Computed values

| crystal | space group | case | theory | remark | theoretical smallest valence-to-conduction band gap at the same k-point [eV] | experimental value |
|---|---|---|---|---|---|---|
| GeSb2Se2Te2 | R3m | - | LDA | - | 0.196 | - |
| diamond cubic silicon | - | (111) slab, 15.7 Å layer with hydrogen surface passivation | HSE06 | - | 2.386 | bulk Si (Fd-3m): smallest direct gap = 3.4 eV (300 K) |
| HfTiNi2Sn2 | Pmn21 | (110) surface, 3.8 Å film | PBE | doubtful: the gap is so narrow that the bands may be crossed or inverted | 0.233 | - |
| HfGeN2O | Cc, monoclinic | - | TPSS | - | 3.543 | - |
| wurtzite silver(I) bromide | P6_3mc, hexagonal | - | PBE0+D3(BJ) | - | 3.068 | AgBr (phase not stated): smallest direct gap = 4.44 eV (4.2 K, exciton peak plus binding energy, optical absorption) |
| gallium(II) sulfide | R-3m, rhombohedral | - | HSE06@PBE | - | 2.484 | GaS (3-layer polytype, R-3m): band gap = 2.55 eV (film, room-temperature photoluminescence) |
| ordered In0.5Ga0.5S | R3m, rhombohedral | - | HSE06@PBE | - | 1.640 | - |
| Hg2SeTe | Pmc21 | (110) surface, 7.7 Å film | r2SCAN+D3(BJ) | - | 0.873 | - |
| FeAsS | P21/c | - | LDA | - | 0.927 | band gap = 0.78 eV |
| SnPb3I8 | P2/m, monoclinic | two-dimensional structure, 2 ML | PBE0@PBE | doubtful: the step to a band edge, which was taken from another method's bands, may not hold here | 3.553 | - |
| GaAlN2 | P-4m2 | (100) surface, 11.0 Å film | PBE0@PBE | - | 4.239 | - |
| CsCl-type thallium(I) iodide | Pm-3m, cubic | - | HSE06@PBE | - | 2.562 | TlI (Cmcm): band gap = 2.8 eV |
| MgSrO2 | Pnma, orthorhombic | (001) slab, 5.4 Å thick film | PBE+D3(BJ) | - | 3.012 | - |
| MgO | Fm-3m | (001) surface, 4.2 Å film | HSE06@PBE | - | 4.929 | bulk MgO (Fm-3m): band gap = 7.7 eV (direct, optical) |
| orpiment (arsenic(III) sulfide) | P2_1/c, monoclinic | - | LDA | - | 1.958 | As2S3 (phase not stated): smallest direct gap = 2.8 eV (single crystal, absorption) |
| Ge4S3Se5 | C2 | - | HSE06@PBE | - | 2.779 | - |
| LaSO | Cmce, orthorhombic | (110) slab, 10.7 Å thick film | HSE06@PBE | - | 2.881 | - |
| 2H-aluminium phosphide | - | (10-10) slab, 16.7 Å thick film | AM05 | - | 1.857 | bulk AlP (zincblende, F-43m): smallest direct gap = 3.63 eV (at zone centre, extrapolated to 0 K) |
| wurtzite ZnO | P63mc | (10-10) surface, 11.2 Å film | PBEsol | - | 0.886 | bulk ZnO (hexagonal, P63mc): band gap = 3.35 eV |
| HfCaO2F2 | R3m, rhombohedral | (11-20) slab, 3.7 Å thick film | LDA | - | 4.708 | - |
| CdI2-type magnesium iodide | - | - | r2SCAN+D3(BJ) | - | 4.544 | - |
| Hg4ZnSe5 | R3m | (11-20) surface, 8.5 Å film | RPBE | - | 1.128 | - |
| AlIn2As3 | Cc, monoclinic | (010) slab, 19.2 Å thick film | PBEsol | - | 0.665 | - |
| Ga2InP2As | Cm, monoclinic | (010) slab, 4.0 Å thick film | HSE06@PBE | - | 2.624 | - |
| ordered Ga0.4Al0.6As | - | (100)-oriented slab, ~8 Å slab cut parallel to {110} of the cubic parent structure, with Sb occupying the outermost As sites | PBE0@PBE | - | 1.794 | - |
| In3GaN4 | Cm | (010) surface, 3.4 Å film | HSEsol | - | 2.368 | - |
| hexagonal chromium disilicide | - | - | r2SCAN | - | 0.787 | smallest direct gap = 0.67 eV (optical absorption) |
| Ga5InTe6 | Cm, monoclinic | two-dimensional structure, 2 ML | optB88-vdW | - | 1.311 | - |
| SrCd2As2 | P-3m1 | (0001) surface, 14.7 Å film | PBEsol | - | 0.224 | - |
| SnGe4Se2Te3 | Cm, monoclinic | - | HSE06@PBE | - | 0.298 | - |
| half-Heusler SnPdZr | - | (110) slab, 4.5 Å thick film | vdW-DF-cx | doubtful: the gap is so narrow that the bands may be crossed or inverted | 0.407 | - |
| WAsBr | P63mc | - | PBE0@PBE | - | 2.254 | - |